Cd3PbSSe2Te (Cm) by DFT-PBEsol → V/N 29.4 Å^3/atom
PdZnZr4 (Cmmm) by DFT-PBEsol → V/N 19.6 Å^3/atom
AuBi3Ca6Cu2 (Immm) by BEEF-vdW → V/N 28.2 Å^3/atom
27R-CSi, +3% uniaxial strain parallel to [1-100] by DFT-PBEsol → V/N 10.6 Å^3/atom; vs experimental value: unstrained CSi (27-layer polytype, R3m): volume 10.34 Å³/atom (diffraction)